First-principles data

compound; space group; system; theory; remark; result; expt.
TbVSi; P4/nmm; -; DFT-r2SCAN; -; "mass density 6.90 g/cm^3; signed distance to the hull of all other phases (positive above) 46 meV per atom; density of states at the Fermi level 0.44 per eV per atom"; -
silver indium iodide AgInI2; I4/mcm; -; G0W0 from r2SCAN (with r2SCAN's spin-orbit coupling added); -; "calculated spin-orbit-corrected G0W0 minimum direct gap 1.64 eV; calculated difference between the direct and fundamental band gaps (G0W0+SOC) 0.00 eV"; -
Hf5BSb3; P63/mcm; -; DFT-r2SCAN; -; heat of formation -0.68 eV/atom; -
ordered InAs0.25P0.75 (210) surface; P-43m; -; r2SCAN+rVV10; -; surface formation energy 1.03 J/m^2; -
La6OHAs5F; P2/m; nonmagnetic calculation; r2SCAN+D4; -; cell volume per atom 25.1 Å³ per atom; -
BaGeSe2; Pbcm; -; DFT-r2SCAN; -; "shear modulus μ 10 GPa; elastic modulus (E) 26 GPa"; -
Rb10K9InN60; P1; -; DFT-HSE06; -; calculated E_g 4.60 eV; -
Ba2BiSbO6; C2/m; (11-2) surface; DFT-r2SCAN; -; IP 5.50 eV; -
chromium gold silicide Cr3Au2Si6; Immm; (001) facet, nonmagnetic calculation; DFT-r2SCAN; -; electron work function 4.87 eV; -
Ti2TaNbC4; P2/c; -; DFT-r2SCAN; -; bulk modulus B_0 296 GPa; -
Ni4La7Sb3Te6; P31m; -; r2SCAN+rVV10; -; bulk modulus B_0 41 GPa; -
scandium tantalum mercury carbide Sc2Ta3Hg2C4; P-3m1; (0001) facet; DFT-r2SCAN; -; "adsorption energy E_ads of H at the r2SCAN level 0.26 eV; r2SCAN E_ad(OH) 0.05 eV; r2SCAN adsorption energy of H relative to that of OH 0.21 eV"; -
PtP4F12 (110) surface; I-43m; -; r2SCAN+rVV10; -; surface formation energy 0.10 J/m^2; -
FeMgSi2N4; Pc; -; DFT-r2SCAN; -; "maximum local moment m_max 3.19 μB; volume magnetization μ_0M 0.00 T; magnetic energy difference ΔE = E_other − E_FM (lowest-energy other order) -23 meV per magnetic atom"; -
zirconium telluride Zr3Te2; I4/mmm; -; r2SCAN+rVV10; -; "shear modulus μ 38 GPa; elastic modulus (E) 92 GPa"; -
Hf2Zr4AgHg intermetallic; Pmmm; (121) facet; r2SCAN+rVV10; -; electron work function 3.75 eV; -
LiLa4Tl3 intermetallic; Im-3m; (110) facet; RPBE; -; non-dissociative N2 adsorption energy with the RPBE functional -2.53 eV; -
calcium iron oxide CaFe2O4; Cmcm; -; r2SCAN+U; -; magnetic moment 0.00 μB per atom; -
Ba2CaB2N4; R-3m; (10-10) surface; DFT-r2SCAN; may be polar; surface formation energy 1.00 J/m^2; -
Ba2ZrTiS6; Pc; -; DFT-r2SCAN; -; magnetic moment 0.00 μB per atom; -
copper gold tantalum telluride CuAu2TaTe4; P-42m; (110) facet; r2SCAN+rVV10; -; surface formation energy 0.60 J/m^2; -
CeY2Nb3O12; C2/c; -; r2SCANh; the magnetic order is undecided; magnetic moment 0.06 μB per atom; -
Ni5Pt4 intermetallic; C2/m; -; DFT-r2SCAN; -; heat of formation -0.08 eV/atom; -
PbCaGeO4; Pnma; -; DFT-HSE06; -; calculated E_g^dir 4.29 eV; -
cobalt palladium aluminum telluride Co21PdAl17Te2; I4mm; -; DFT-r2SCAN; -; "mass density 6.77 g/cm^3; signed distance to the hull of all other phases (positive above) 47 meV per atom; cohesive energy per atom 4.55 eV/atom; density of states at the Fermi level 0.27 per eV per atom"; -
Ta2MoBSb; Cmcm; -; r2SCAN+rVV10; -; cell volume per atom 17.4 Å³ per atom; -
CsBa3La4Au12Zn4; P6/mmm; -; DFT-r2SCAN; -; "surface energy of the most stable facet and termination 0.18 J/m^2; work function of the most stable termination of the lowest-energy surface 2.12 eV"; -
niobium oxide Nb9O; P-3m1; -; DFT-r2SCAN; -; "shear modulus μ 52 GPa; elastic modulus (E) 142 GPa"; -
La2NiCu2; Cmcm; -; DFT-r2SCAN; -; "mass density 7.10 g/cm^3; signed distance to the hull of all other phases (positive above) 15 meV per atom; cohesive energy per atom 4.27 eV/atom; density of states at the Fermi level 0.77 per eV per atom"; -
HfGe24Si11O72; P222; -; DFT-HSE06; -; calculated E_g 5.81 eV; -
Hg2NbVO6; P1; -; optB88-vdW; -; magnetic moment 0.00 μB per atom; -
zinc blende GaSb; -; -; HSE06+D3; -; calculated E_g 1.11 eV; band gap = 0.7 eV (zincblende, 300 K)